{"compound": "RuCuAl2", "space_group": "Imm2", "method": "MACE-MPA-0 (machine-learned potential)", "bulk modulus K [GPa]": 133}
{"compound": "Hf2Pt3Mn3", "space_group": "Pmmm", "method": "DFT (PBEsol)", "atomic volume [Å^3/atom]": 15.1}
{"compound": "In2BiSb", "space_group": "P-4m2", "method": "DFT (r2SCAN)", "atomic volume [Å^3/atom]": 36.9}
{"compound": "Co7Sn3", "space_group": "C2/m", "method": "MACE-MPA-0 (machine-learned potential)", "Hill-averaged shear modulus G_H [GPa]": 44.25, "polycrystalline Young's modulus (Hill) [GPa]": 121.7, "Poisson's ratio (Voigt–Reuss–Hill average)": 0.375, "longitudinal acoustic velocity (polycrystalline average) [km s⁻¹]": 4.818, "v_t (polycrystal) [km s⁻¹]": 2.156, "Θ_D (elastic) [K]": 304.8}
{"compound": "ScZr4TiSn4", "space_group": "P4/m", "method": "HISS+SOC", "atomic volume [Å^3/atom]": 22.1}
{"compound": "ScMnPd6", "space_group": "P4/mmm", "method": "DFT (r2SCAN)", "formation energy [eV per atom]": -0.62}
{"compound": "RbAsH4", "space_group": "C2", "method": "hybrid DFT (HSE06)", "calculated direct band gap [eV]": 3.436}
{"compound": "C6H3Cl3", "space_group": "C2/c", "system": "at 3 GPa", "method": "r2SCAN+D3(BJ)", "electron effective mass m* [m_e]": 2.39}
{"compound": "ZrGe2O6", "space_group": "P-31m", "method": "DFT (PBEsol)", "stiffness matrix element C33 [GPa]": 307.6, "stiffness matrix element C44 [GPa]": 144.3, "Poisson's ratio (Voigt–Reuss–Hill average)": 0.277, "longitudinal acoustic velocity (polycrystalline average) [km s⁻¹]": 8.076, "v_t (polycrystal) [km s⁻¹]": 4.487, "Θ_D (elastic) [K]": 679.8}
{"compound": "RuCoSi", "space_group": "P4/nmm", "method": "PBEsol+DMFT", "long-time d-shell moment in the paramagnet (maximum over sites) [μ_B]": 0.300, "highest instantaneous on-site magnetic moment of the d electrons [μ_B]": 1.497, "quasiparticle mass enhancement": 1.458}
{"compound": "CoNi4Cu3", "space_group": "P2/m", "method": "HLE17", "calculated band gap [eV]": 0.00}
{"compound": "Y5Rh2O12", "space_group": "C2/m", "system": "at 16 GPa", "method": "optPBE-vdW", "magnetization M [μB per atom]": 0.14}
{"compound": "Cu2ZnGeS4", "space_group": "Aem2", "method": "hybrid DFT (HSE06)", "calculated band gap [eV]": 1.76, "experiment": "Cu2ZnGeS4 (phase not stated): band gap 2.28 eV"}
{"compound": "Ni8In2Sb", "space_group": "C2/m", "method": "DFT (PBEsol)", "mass density [g/cm^3]": 9.402, "average nearest-neighbor distance [Å]": 2.396, "unit cell dimension a [Å]": 6.722, "cell length b [Å]": 12.73, "c [Å]": 4.377, "β (conventional cell) [deg]": 129.3}
{"compound": "K2YBiS4", "space_group": "P2/m", "method": "hybrid DFT (HSE06)", "calculated band gap [eV]": 2.85}
{"compound": "ScNi2B2C", "space_group": "I4/mmm", "method": "DFT (PBEsol)", "mass density [g/cm^3]": 5.492, "average nearest-neighbor distance [Å]": 1.814, "unit cell dimension a [Å]": 3.348, "c [Å]": 10.57, "average Sc-site bond length (4 nearest neighbors) [Å]": 2.367, "experiment": "a = 3.37, c = 10.703 Å (powder)"}